Computed values

1. trigonal Al3As2Sb (P3m1), shear strain of +4.5% between the [11-20] and [1-100] directions: DFT-PBEsol mean electron mass 0.34 m_e
2. monoclinic ScGaO3 (Cm): DFT-r2SCAN static permittivity 16.5
3. LiRhSc2 (Fm-3m): DFT (LDA) density of states within about 0.2 eV of the Fermi level 0.629 states/eV per atom, mean Fermi velocity 4.041 10⁵ m/s
4. orthorhombic CoNiSi2 (Pmc2_1), biaxially strained by +3% in the (010) plane: DFT-PBE longest distance from Si to its first shell of neighbours 2.695 Å, strain normal to the (010) plane -2.539 %
5. NbWS4, two-dimensional (2D) nanosheet, uniaxially strained in-plane by -1%, normal to a shortest lattice vector: GFN1-xTB (tight binding) density of states within about 0.2 eV of the Fermi level 0.766 states/eV per atom, energy relative to the unstrained cell 0.519 meV/atom, uniaxial stress, positive in tension -0.726 N/m
6. trigonal MgHg5S3Se3 (P3m1): DFT-PBE volume 28.2 Å³/atom
7. rhombohedral Ni4AuCuSn2 (R-3m), uniaxial [11-20] strain of -0.75%: DFT (LDA) lattice constant c 20.77 Å, density 11.55 g/cm³, mean distance to the nearest neighbour 2.509 Å, shortest distance from Au to its first shell of neighbours 2.610 Å, longest distance from Au to its first shell of neighbours 3.027 Å, mean transverse strain 0.367 %
8. cubic Ba2HfRuO6 (Fm-3m): DFT-r2SCAN lattice constant a 8.161 Å, density 7.945 g/cm³, mean distance to the nearest neighbour 2.192 Å, shortest distance from Hf to its first shell of neighbours 2.070 Å, longest distance from Hf to its first shell of neighbours 2.070 Å
9. rhombohedral TiIrO3 (R3c), external pressure of 5 GPa: revPBE net moment 0.19 μB/atom
10. GaP: HSEsol calculated band gap 2.18 eV; vs experimental value: band gap 2.24 eV (sphalerite, 298 K)
11. rhombohedral GaAlAsSb (R3m), biaxially strained by +1% in the (0001) plane: DFT-PBE calculated band gap 0.24 eV
12. monoclinic Y2TaNbO8 (P2): DFT-PBE calculated smallest direct gap 3.801 eV
13. cubic RbHgBr3 (Pm-3m): DFT-PBE energy of formation -1.06 eV/atom
14. hexagonal ZnIn2S4 (P6_3mc), uniaxial [1-100] strain of -3%: PET-OMat-S+D3(BJ) (machine-learned potential) volume 22.5 Å³/atom; vs experimental value: unstrained ZnIn2S4 (P63mc): volume 22.63 Å³/atom (diffraction)
15. tetragonal AlGaN2 (P4/mmm), uniaxial [110] strain of -0.5%: PBE+D3(BJ) calculated smallest direct gap 2.293 eV
16. tetragonal CuO (P4_2/mmc): DFT-PBE energy of formation -0.61 eV/atom; vs experimental value: CuO (C2/c): formation enthalpy -157 kJ/mol (298 K)